DFT results

Formula & Symmetry & System & Method & Remark & Volume [Å³ per atom] & experiment \\
\hline
W$_{3}$Mn$_{3}$B$_{4}$ & #38 & ε_[001] = +3%, uniaxial & MACE-MPA-0 (machine-learned potential) & - & 10.1 & - \\
ordered Sn$_{0.25}$Si$_{0.75}$O$_{2}$ & #160 & pressure: 5 GPa & rigid-ion Morse (force field) & - & 18.8 & - \\
L11 PtCu & R-3m & +1% uniaxial strain along [0001] & PET-OMat-S (machine-learned potential) & - & 14.0 & - \\
Hf2ZrTiO8 & C222 & - & PBE & - & 13.6 & - \\
rhombohedral perovskite barium titanate & - & - & rigid-ion Morse (force field) & doubtful & 12.8 & volume 12.83 Å³/atom (diffraction) \\
ZrSi$_{4}$C$_{5}$ & #82 & - & PET-MAD-S 1.6 (machine-learned potential) & - & 11.4 & - \\
yttrium chromite & #167 & (0001) in-plane biaxial strain of -1.5% & PET-OMat-S (machine-learned potential) & - & 11.2 & - \\
ordered Sc$_{0.5}$Ga$_{0.5}$N & #166 & - & MACE-MPA-0 (machine-learned potential) & - & 10.5 & - \\
TiVGa$_{5}$ & #26 & - & r2SCAN & - & 15.7 & - \\
HfTa$_{3}$O$_{8}$ & #71 & pressure: 3 GPa & MACE-MPA-0 (machine-learned potential) & - & 12.0 & - \\
tungsten trioxide & #129 & - & r2SCAN & - & 13.9 & volume 13.83 Å³/atom (diffraction) \\
MgCd2ZnO4 & Cm & at 15 GPa & PET-OMAD-S (machine-learned potential) & - & 10.4 & - \\
tin carbide & #166 & - & PBE & - & 17.1 & - \\
TiW & #221 & - & PBEsol & - & 15.5 & - \\
InAuSb2 & P3m1 & - & PBEsol & doubtful & 31.0 & - \\
HfTaSnS6 & P3m1 & at 2 GPa & PBE+D3(BJ) & - & 19.8 & - \\
B3 beryllium selenide & - & - & PBE & - & 17.4 & - \\
cubic HfO2 & Fm-3m & - & LDA & - & 10.4 & volume 11.15 Å³/atom (diffraction) \\
tetragonal cesium superoxide & - & pressure: 1.5 GPa & PET-OMAD-S (machine-learned potential) & - & 21.0 & CsO2 (I4/mmm) at ambient pressure: volume 24.55 Å³/atom (diffraction) \\
ordered Pt$_{2}$Ge$_{0.5}$Si$_{0.5}$ & #12 & - & MACE-MPA-0 (machine-learned potential) & - & 15.8 & - \\
TaGeSi & P3212 & - & PBE & - & 15.5 & - \\
monoclinic Nb$_{6}$C$_{5}$ & - & ε_[100] = +1.2%, uniaxial & PET-OMat-S (machine-learned potential) & - & 12.5 & unstrained Nb6C5 (C2/m): volume 12.00 Å³/atom (diffraction) \\
Mo5B2Si & I4/mcm & at 5 GPa & PBEsol & - & 12.2 & Mo5B2Si (I4/mcm) at ambient pressure: volume 12.47 Å³/atom (diffraction) \\
thortveitite-type magnesium pyroarsenate & #12 & (010) in-plane biaxial strain of +1.5% & PET-OMat-S (machine-learned potential) & - & 12.5 & unstrained Mg2As2O7 (C2/m): volume 11.77 Å³/atom (diffraction) \\